When WSeS (P3m1) is measured, the optical gap is 1.84 eV (film, 1 layer, photoluminescence band centre). According to HSE06@PBE, WSeS in P-6m2 has a computed band-gap energy of 0.98 eV. As measured, unstrained Sn (I41/amd) has a volume of 27.06 Å³/atom (298 K, diffraction). According to DFT (PBE), beta-Sn in I41/amd (+2% biaxial strain in the (001) plane) has an atomic volume of 29.1 A^3/atom. According to WC, FeCoPt2 in Pmmm has a DOS near E_F (about ±0.2 eV) of 1.815 states/eV per atom, an average Fermi velocity of 2.239 10⁵ m/s, a spin polarization P close to the Fermi level of -3.55 % and a maximum spin magnetic moment on a single atom of 1.829 μB. Experimentally, Co2Zr (Fd-3m) has a volume of 13.89 Å³/atom (diffraction). According to DFT (PBE), Co2Zr in Fd-3m has an atomic volume of 13.6 A^3/atom. At the PET-OMat-S+D3(BJ) (machine-learned potential) level, a freestanding sheet of Se4SnZr (biaxial in-plane strain ε = +1.5%) shows a strain energy E_s of 4.036 meV/atom and a mean normal membrane stress (tension positive) of 0.997 N/m. At the rVV10 level, CaSn2ZnO4 in P4mm (at 2 GPa) shows an atomic volume of 15.2 A^3/atom. According to DFT (PBEsol), CoFeO2 in P2/m (biaxially strained by -2.25% in the (100) plane) has a distance from cobalt to the furthest atom in its first coordination sphere of 2.099 Å and an out-of-plane strain normal to (100) of 2.412 %. According to optB88-vdW, Ga2GeO7Si in Cm (remark: doubtful: it includes the strain energy of another functional's geometry) has an enthalpy of formation of -2.21 eV/atom.